DFT results

Compound; Space group; Case; lab value; Theory; Result
MnFe; P4/mmm; -; -; PBE; "largest atomic moment 2.34 μB; magnetisation 0.42 T; size of the spin polarisation at Fermi level 41 %"
CaCdO₂; R3̄m; -; -; DD-r2SCANH with spin-orbit coupling; excess of the least direct gap over the band gap by DD-r2SCANH 0.57 eV
ScMn₂ Laves phase; -; non-spin-polarized; -; r2SCAN; "density 6.29 g/cm³; cohesive energy 3.30 eV/atom; states at Fermi level 1.06 per eV per atom"
NaYCl₄; P2/c; -; -; r2SCAN0; computed band gap 7.22 eV
BaLu₂ZnO₅; Imm2; -; -; HSE06; computed band gap 4.35 eV
YCo₂RuB₂; Cmmm; non-spin-polarized; -; r2SCAN; "density 7.94 g/cm³; cohesive energy 5.80 eV/atom; states at Fermi level 0.561 per eV per atom"
LiMgVF₇; C2; -; -; r2SCAN+U; energy of formation -3.31 eV/atom
Sr₃TiO₅; P4/mmm; start: r²SCAN; -; G0W0 from r2SCAN; "least direct gap by G0W0 from r2SCAN 4.37 eV; excess of the least direct gap over the band gap by G0W0 from r2SCAN 0.09 eV"
K₂PdC₂; P6₃/mmc; -; -; r2SCAN; "density 2.93 g/cm³; energy above competing phases 47 meV/atom; cohesive energy 4.22 eV/atom"
Li₃CuTe₂; I4̄2d; -; -; r2SCAN; energy of formation -0.86 eV/atom
BaPtH₄; C2/c; -; -; r2SCAN; net moment 0.00 μB/atom
KV3O6; P1; -; -; r2SCAN+U; volume 14.3 Å³/atom
CaCrCl₄; I4/mcm; double counting: following, kelvin: 600; -; PBEsol+DMFT at 600 K; mean lasting moment of the Cr atoms by DMFT 4.0 μB
CsCu₂Sc₃Te₆; C2/m; -; -; r2SCAN+rVV10; net moment 0.00 μB/atom
NaLuHf₂O₆; Pmc2₁; -; -; G0W0 from r2SCAN (with r2SCAN's spin-orbit coupling added); "computed least direct gap by G0W0 with spin-orbit coupling 7.23 eV; computed excess of the least direct gap over the band gap by G0W0 with spin-orbit coupling 0.11 eV"
LiBO2; P212121; gap: HSE06, wavelength: 193, thickness: 500; -; r2SCAN with independent particles and HSE06's gap, at 193 nm; "refractive index at 193 nm, if that lies below the direct gap 1.74; birefringence at 193 nm, if that lies below the direct gap 0.009"
wurtzite aluminum nitride; P6₃mc; -; -; DD-r2SCANH; excess of the least direct gap over the band gap by DD-r2SCANH 0.00 eV
LiMnO2; Pnma; -; LiMnO2 (Pmmn): ordered moment 3.69 μB (for Mn, at 11 K, by neutron diffraction, on a powder); r2SCAN+U+rVV10; "largest atomic moment 3.29 μB; magnetisation 0.00 T; lead of parallel spins over the best other order -48 meV per magnetic atom"
Ba₃FeO₅; I422; -; -; r2SCAN; volume 17.4 Å³/atom
MgNiSb; P4/nmm; -; -; PBEsol; volume 18.0 Å³/atom
kesterite-type CZTSe; -; -; -; r2SCAN; bulk modulus 64 GPa
K2NaMoO3F3; P42nm; -; -; r2SCAN; net moment 0.00 μB/atom
SrCaSn; P6̄2m; -; -; r2SCAN; net moment 0.00 μB/atom
Mn₂CoNiGe₂; Pmc2₁; -; -; r2SCAN; volume 13.4 Å³/atom